{"formula": "Al2PAs", "sg": "P3m1", "xc": "PBEsol", "volume [Å³/atom]": 21.7}
{"formula": "Ti4SiO", "sg": "P2/m", "xc": "rev-vdW-DF2", "formation energy [eV/atom]": -1.05}
{"formula": "CdZnTe2", "sg": "Pmc21", "xc": "PBEsol", "formation energy [eV/atom]": -0.38}
{"formula": "cubic CsCdCl3", "xc": "PET-OMAD-S (machine-learned potential)", "remark": "without LO-TO splitting", "highest zone-center phonon frequency [cm-1]": 234}
{"formula": "SbCl2Br", "sg": "P1", "xc": "G0W0+BSE", "binding energy of the lowest direct exciton [eV]": 0.704, "energy of the lowest bright exciton [eV]": 3.034, "refractive index at 589 nm with excitons": 2.396}
{"formula": "TaTi3", "sg": "I4/mmm", "experiment": "TaTi3 (phase not stated): band gap 0 eV (a metal, no gap)", "xc": "HSE06", "theoretical band gap [eV]": 0.00}
{"formula": "SiGe7", "sg": "R3", "xc": "PBEsol", "remark": "metallic, and in good metals electrons carry most of the heat; the lattice part leaves out scattering by electrons, so may be too high", "lowest optical phonon at the zone centre (negative if imaginary) [cm⁻¹]": 75.45, "mean lattice thermal conductivity at 300 K [W/(m K)]": 4.338, "lattice thermal conductivity along the c axis at 300 K [W/(m K)]": 4.491, "mean lattice thermal conductivity at 300 K with a single isotope of each element [W/(m K)]": 4.484}
{"formula": "Mg5Au3", "sg": "Cmmm", "xc": "PBEsol", "lowest optical phonon at the zone centre (negative if imaginary) [cm⁻¹]": 19.70}
{"formula": "RbMgSbI6", "sg": "P312", "xc": "BEEF-vdW", "theoretical smallest direct gap [eV]": 2.489}
{"formula": "chalcopyrite AgGaSe2", "sg": "I-42d", "case": "at a pressure of 1.5 GPa", "experiment": "AgGaSe2 (I-42d) at ambient pressure: band gap 1.7 eV (optical absorption edge)", "xc": "r²SCAN", "theoretical smallest direct gap [eV]": 0.910}
{"formula": "InGaZnO4", "sg": "R3m", "case": "at a pressure of 5 GPa", "experiment": "InGaZnO4 (R-3m) at ambient pressure: band gap 3.5 eV (single crystal)", "xc": "evGW0@PBEsol", "theoretical smallest direct gap [eV]": 3.441}
{"formula": "Hf4W", "sg": "I4/m", "xc": "r²SCAN", "volume [Å³/atom]": 20.9}